First-principles data

When GaAl₃N₄ (Cm) is calculated with DFT-LDA, the computed band gap is 3.9 eV. Experiment gives GaAl3N4 (alloy, P63mc) a band gap of 5.2 eV (film, doped, 295 K, photoluminescence).